First-principles data

HSE06@PBE run on α-SnCN2H5I3 (space group Amm2) finished: theoretical Eg (direct) = 1.267 eV
PBE run on GeSe8SiSn2 (space group Cmm2, orthorhombic) finished: E_f = -0.08 eV per atom
PET-OMAD-S+D3(BJ) (machine-learned potential) run on 3R-WS2 (space group R3m), -1.5% biaxial strain in the (0001) plane finished: mean atomic volume = 16.1 A^3/atom [experiment: unstrained WS2 (R3m): volume 17.74 Å³/atom (diffraction)]
PBE run on Ag2AlCo2GaO6 (space group Pmm2, orthorhombic), +1.2% (001) biaxial strain (remark: not the ground state) finished: average DOS within approximately ±0.4 eV of the Fermi level = 0.421 states/eV per atom, spin polarization near the Fermi level = -89.84 %, maximum local spin moment = 2.395 μB, E_strain = 2.355 meV/atom, average in-plane stress (σxx + σyy)/2 (tensile > 0) = 1.934 GPa
PBE+D3 run on O2Sn (space group P3_221, trigonal) finished: theoretical Eg = 1.78 eV [experiment: O2Sn (P42/mnm): band gap 3.5 eV (approximate)]
r2SCAN run on KNaCrF5 (space group Cmcm) finished: magnetization M = 0.38 Bohr magnetons per atom
SevenNet-0 (machine-learned potential) run on K2Li8TaNbO10 (space group P1), -0.8% biaxial strain in the (010) plane finished: mean atomic volume = 11.3 A^3/atom
r2SCAN run on CsNbS3 (space group Pm-3m, cubic) finished: average DOS within approximately ±0.2 eV of the Fermi level = 0.371 states/eV per atom
PBEsol+D3(BJ) run on alpha-cristobalite-like CO2 (space group P41212) finished: lowest optical phonon frequency at Γ (imaginary shown as negative) = 162.0 cm^-1
r2SCAN run on AlB2InN4 (space group P3m1, trigonal) finished: electron effective mass = 0.43 mₑ
MACE-MPA-0 (machine-learned potential) run on NbP2Sc (space group Pmc2_1, orthorhombic) finished: mean atomic volume = 15.8 A^3/atom
PET-MAD-S 1.6 (machine-learned potential) run on InF3 (space group R-3c) (remark: without LO-TO splitting) finished: highest optical phonon frequency at Γ = 589 cm^-1